compound, space group, system, theory, remark, result, measured
tetragonal CsAuI3, -, -, DFT (PBE), -, heat of formation -0.7 eV atom⁻¹, -
tetragonal Ba2ZnF6, "I4/mmm, tetragonal", -, r²SCAN+rVV10, -, bulk modulus 72 GPa, -
KAlPoTe, I212121, -, HSEsol, -, calculated VBM–CBM gap 2.3 eV, -
tetragonal Sc2Bi, "I4/mmm, tetragonal", -, r2SCAN meta-GGA, -, maximum local moment m_max 0.67 μ_B; magnetisation μ_0M 0.26 T; magnitude of the spin polarisation P at the Fermi energy 44 %; FM stabilisation energy against the most favourable competing order 16 meV per magnetic atom, -
monoclinic Na2FeInO4, "P2/m, monoclinic", -, r2SCAN meta-GGA, -, maximum local moment m_max 3.95 μ_B; magnetisation μ_0M 0.00 T; FM stabilisation energy against the most favourable competing order -9 meV per magnetic atom, -
tetragonal CsCdBrCl2, "P4/mmm, tetragonal", -, a fit to the RPA's screening (on r²SCAN's bands), -, inverse screening radius 1.25 Å⁻¹, -
rhombohedral CsNaO, "R-3m, rhombohedral", -, rev-vdW-DF2, -, energy per unit area required to peel a layer from the bulk 9.8 meV/Å², -
triclinic Hf4Ta2O13, "P-1, triclinic", -, DFT (PBE), -, volumetric mass density 9.72 g cm⁻³; energy above the convex hull of competing phases 90 meV/atom; atomization energy per atom 7.48 eV atom⁻¹, -
hexagonal CsBaAcCl6, "P-6, hexagonal", -, DFT (PBE), -, net magnetic moment μ 0.0 μ_B/atom, -
trigonal Fe2Cr5S8, "P-3m1, trigonal", -, DFT (PBE), -, V/N 16 Å³/atom, -
NbI3Br2, P-1, -, r²SCAN+D4, -, volumetric mass density 4.74 g cm⁻³; energy above the convex hull of competing phases 5 meV/atom, -
tetragonal ScCrO4, "I4_1/a, tetragonal", -, r2SCAN meta-GGA, -, maximum local moment m_max 0.79 μ_B; magnetisation μ_0M 0.19 T; magnitude of the spin polarisation P at the Fermi energy 100 %; FM stabilisation energy against the most favourable competing order 3 meV per magnetic atom, -
orthorhombic CuZn2GaSe4, "Pmn2_1, orthorhombic", -, r²SCAN+rVV10, -, net magnetic moment μ 0.0 μ_B/atom, -
orthorhombic VBr2Cl, "Fddd, orthorhombic", -, r²SCAN+U, -, maximum local moment m_max 1.82 μ_B; magnetisation μ_0M 0.00 T; FM stabilisation energy against the most favourable competing order -3 meV per magnetic atom, -
tetragonal LiGaO2, "I4_1/amd, tetragonal", -, DFT (PBE), -, V/N 9 Å³/atom, LiGaO2 (Pna21): volume = 10.75 Å³/atom (diffraction)
Ba4CeMn3O12, R-3m, -, r²SCAN+U, -, spin polarisation of the current along its most favourable direction 0.0 %; maximum altermagnetic splitting ΔE_max 0.00 eV; avg. altermagnetic splitting ΔE_avg 0.000 eV, -
Rb2PdC2, P-3m1, -, r2SCAN meta-GGA, -, net magnetic moment μ 0.0 μ_B/atom, -
brownmillerite-type Ca2Cr2O5, -, -, r²SCAN+U, -, heat of formation -2.7 eV atom⁻¹, -
monoclinic Co2P3O10, "P2_1, monoclinic", element: Li, derived from the filling of voids (a learned potential's choice of filling), -, gravimetric capacity when filled with Li 71 mAh/g, -
tetragonal NbO2, "I4_1/amd, tetragonal", -, r2SCAN meta-GGA, -, net magnetic moment μ 0.0 μ_B/atom, -
hexagonal Zr3Os3BeSi2, "P-62m, hexagonal", -, r2SCAN meta-GGA, -, volumetric mass density 11.03 g cm⁻³; energy above the convex hull of competing phases -53 meV/atom; atomization energy per atom 6.91 eV atom⁻¹; N(E_F) 0.19 per eV per atom, -
monoclinic CuVF7, "P2_1/m, monoclinic", -, r²SCAN+U, -, maximum local moment m_max 0.72 μ_B; magnetisation μ_0M 0.00 T; FM stabilisation energy against the most favourable competing order -119 meV per magnetic atom, -
orthorhombic SrCaSn, "Pnma, orthorhombic", -, r2SCAN meta-GGA, -, heat of formation -0.8 eV atom⁻¹, -
Li3Y5W2B20, Cmmm, -, r2SCAN meta-GGA, -, V/N 10 Å³/atom, -
rorisite (CaClF), -, -, r2SCAN meta-GGA, -, volumetric mass density 3.06 g cm⁻³; energy above the convex hull of competing phases -27 meV/atom, -
tetragonal ZnIn2Te4, "I-4, tetragonal", -, HSE06 with spin-orbit coupling, -, calculated VBM–CBM gap 1.4 eV, "band gap = 1.4 eV (indirect, photoconductivity)"
SmCoO3 perovskite, -, -, DFT (PBE), 4f moments left out, net magnetic moment μ 0.0 μ_B/atom, -
LuAl3Se6, P-31c, -, r2SCAN meta-GGA, -, volumetric mass density 3.46 g cm⁻³; energy above the convex hull of competing phases -1 meV/atom; atomization energy per atom 4.31 eV atom⁻¹, -
alpha-Sr2CrO4, "I4/mmm, tetragonal", "double counting: following, kelvin: 600", "PBEsol+DMFT at 600 K, paramagnetic", -, "paramagnetic DFT+DMFT gap 0.0 eV; m*/m_band (DMFT) 4.0; γ_DMFT per f.u. 103.2 mJ/(mol K²); max. long-lived local moment m_z (DMFT, PM phase) 1.9 μ_B; largest instantaneous local magnetic moment along one axis from DMFT 2.33 μ_B", "Sr2CrO4 (I4/mmm): band gap = 0.3 eV (film, in-plane optical conductivity)"
monoclinic CoFeF6, "P2/c, monoclinic", -, r²SCAN+U, -, heat of formation -2.4 eV atom⁻¹, -
trigonal TlFe(SeO4)2, "P321, trigonal", -, r²SCAN+U, the magnetic order is undecided, maximum local moment m_max 4.06 μ_B; magnetisation μ_0M 0.31 T; FM stabilisation energy against the most favourable competing order 0.0 meV per magnetic atom, -
rock-salt MnO, Fm-3m, -, r²SCAN+U, -, net magnetic moment μ 0.0 μ_B/atom, -